Calculated properties

At the HSE06 level, Cu$_4$S$_3$O (I-42m) shows a DOS within ~0.4 eV of E$_F$ of 0.335 states/eV per atom, a largest normal-mode wavenumber at the simulation cell's Brillouin-zone center of 396.8 cm⁻¹ and an E$_{mix}$ (ref. CuO and CuS, both P42/mmc) of 51.69 meV atom⁻¹.

At the r²SCAN level, Ba$_2$In$_6$BiSb (Amm2) shows a DOS within ~0.4 eV of E$_F$ of 0.410 states/eV per atom, a largest normal-mode wavenumber at the simulation cell's Brillouin-zone center of 146.5 cm⁻¹ and an E$_{mix}$ (ref. BaIn$_3$Bi and BaIn$_3$Sb, both I4mm) of 0.180 meV atom⁻¹.

According to vdW-DF-cx, SrAgCuSi$_2$ (F222) has a DOS within ~0.4 eV of E$_F$ of 0.321 states/eV per atom.

According to LDA, NbRh$_2$Al$_3$ (P4/mmm) has a DOS within ~0.4 eV of E$_F$ of 0.375 states/eV per atom.

According to optPBE-vdW, Hf$_6$Nb$_2$CrIn$_3$ (Cmmm) has a DOS within ~0.4 eV of E$_F$ of 0.901 states/eV per atom.

At the r2SCAN+SOC level, ZrTi$_5$Zn$_2$In$_4$ (I4mm) shows a DOS within ~0.4 eV of E$_F$ of 0.827 states/eV per atom and an E$_{mix}$ (ref. Zr$_3$ZnIn$_2$ and Ti$_3$ZnIn$_2$, both P4/mmm) of 6.121 meV atom⁻¹.

According to PBEsol, SrAgBr6 (P-1) has a DOS within ~0.4 eV of E$_F$ of 0.326 states/eV per atom, a modulus of rigidity (Hill average) of 5.31 GPa, a VRH Young's modulus of 13.78 GPa, a polycrystalline Poisson's ratio ν (Hill average) of 0.297, a speed of sound (longitudinal, polycrystalline) of 2.124 km/s and a transverse wave speed c$_T$ in a polycrystalline solid of 1.141 km/s.

According to HSE06, BaLaZnIn$_3$ (P3m1) has a DOS within ~0.4 eV of E$_F$ of 0.300 states/eV per atom, a modulus of rigidity (Hill average) of 28.95 GPa, a VRH Young's modulus of 68.41 GPa, a largest normal-mode wavenumber at the simulation cell's Brillouin-zone center of 158.7 cm⁻¹, a polycrystalline Poisson's ratio ν (Hill average) of 0.181 and a speed of sound (longitudinal, polycrystalline) of 3.434 km/s.

At the rSCAN level, PdGa$_2$ (I4/mcm) shows a DOS within ~0.4 eV of E$_F$ of 0.362 states/eV per atom.

According to TM, Sr$_8$RuIr$_3$ (Pm-3m) (uniaxially strained by +1% along [111]) has a DOS within ~0.4 eV of E$_F$ of 0.763 states/eV per atom, a strain energy of 0.175 meV atom⁻¹ and a uniaxial stress (+ tensile, − compressive) of 0.212 GPa.

At the WC level, Nb$_5$W (C2/m) shows a DOS within ~0.4 eV of E$_F$ of 1.221 states/eV per atom.

At the r²SCAN level, In3AlP2 (Ibam) shows a DOS within ~0.4 eV of E$_F$ of 0.251 states/eV per atom.

At the r²SCAN level, Mg$_5$CdZn$_4$Sn$_2$ (I4/mmm) (+2.4% biaxial strain in (001), no Poisson relaxation) shows a DOS within ~0.4 eV of E$_F$ of 0.337 states/eV per atom.

According to mBEEF, RuRh (P4/mmm) has a DOS within ~0.4 eV of E$_F$ of 0.991 states/eV per atom.

According to r2SCAN+SOC, Sr$_8$CoIrAu$_2$ (I4/mmm) has a DOS within ~0.4 eV of E$_F$ of 0.632 states/eV per atom and a largest orbital moment magnitude on any atom of 0.064 μB.

At the WC level, PdNi$_2$Zn$_3$ (P4/mmm) shows a DOS within ~0.4 eV of E$_F$ of 0.371 states/eV per atom.

At the SCAN+rVV10 level, Ti$_3$Ag (P6$_3$/mmc) shows a DOS within ~0.4 eV of E$_F$ of 1.317 states/eV per atom.

According to PBEsol, In$_6$NbSbTe$_4$ (C2/m) has a DOS within ~0.4 eV of E$_F$ of 0.504 states/eV per atom, a modulus of rigidity (Hill average) of 14.46 GPa, a VRH Young's modulus of 39.03 GPa, a polycrystalline Poisson's ratio ν (Hill average) of 0.349, a speed of sound (longitudinal, polycrystalline) of 2.963 km/s and a transverse wave speed c$_T$ in a polycrystalline solid of 1.427 km/s.

According to PBEsol, Mn$_3$Fe$_2$NiAl$_6$ (Cmmm) has a DOS within ~0.4 eV of E$_F$ of 0.584 states/eV per atom, a DOS spin polarization near E$_F$ of -29.11 %, a modulus of rigidity (Hill average) of 111.3 GPa, a VRH Young's modulus of 273.1 GPa, a largest normal-mode wavenumber at the simulation cell's Brillouin-zone center of 389.6 cm⁻¹ and a maximum atom-resolved spin moment of 2.343 μB.

At the r²SCAN level, Y$_2$In$_2$Se (C2/m) shows a DOS within ~0.4 eV of E$_F$ of 0.233 states/eV per atom and a largest normal-mode wavenumber at the simulation cell's Brillouin-zone center of 203.8 cm⁻¹.

According to PBEsol, pyrochlore Lu2V2O7 (Fd-3m) (at 9 GPa) has a DOS within ~0.4 eV of E$_F$ of 0.471 states/eV per atom, a DOS spin polarization near E$_F$ of 97.25 % and a maximum atom-resolved spin moment of 0.848 μB. In the lab, Lu2V2O7 (Fd-3m) at ambient pressure shows an ordered moment of 0.97 μB (powder, for V, 5 K, SQUID saturation moment per V).

According to HSE12s, theta-tantalum(III) nitride has a DOS within ~0.4 eV of E$_F$ of 0.024 states/eV per atom and a largest normal-mode wavenumber at the simulation cell's Brillouin-zone center of 621.0 cm⁻¹.

According to r²SCAN, YSc3As3S (Amm2) has a DOS within ~0.4 eV of E$_F$ of 0.248 states/eV per atom, a largest normal-mode wavenumber at the simulation cell's Brillouin-zone center of 281.8 cm⁻¹ and an E$_{mix}$ (ref. Sc$_4$As$_3$S and Y$_4$As$_3$S, both Cmmm) of 13.06 meV atom⁻¹.

According to TM, TiNb$_2$AlC$_2$ (P3m1) has a DOS within ~0.4 eV of E$_F$ of 0.347 states/eV per atom.